Computed values

crystal & symmetry & method & volume [Å³ per atom] & lab value \\
\hline
ZrTe & P4/nmm & vdW-DF3-opt1 & 24.5 & ZrTe (P-6m2): volume = 23.68 Å³/atom (diffraction) \\
NbWMoC3 & Amm2 & PBEsol & 10.6 & - \\
Ta4C & I41/amd & SOGGA & 15.3 & - \\
In2AlGaP2Sb2 & Pm & SG4 & 26.7 & - \\